{"formula": "Pb2CoTeO6", "sg": "Fm-3m", "experiment": "Pb2CoTeO6 (monoclinic ordered double perovskite, P21/c): ordered moment 2.43 μB (for Co, 5 K, neutron powder diffraction)", "xc": "LAK", "remark": "not the ground state", "density of states within about 0.2 eV of the Fermi energy [states/eV per atom]": 0.628, "spin polarisation in the vicinity of the Fermi level [%]": -100, "highest spin magnetic moment among all atomic sites [μB]": 2.657}
{"formula": "Li3Sb", "sg": "P4/mmm", "experiment": "Li3Sb (Fm-3m): volume 17.75 Å³/atom (diffraction)", "xc": "DFT (PBEsol)", "cell volume per atom [A^3/atom]": 17.9}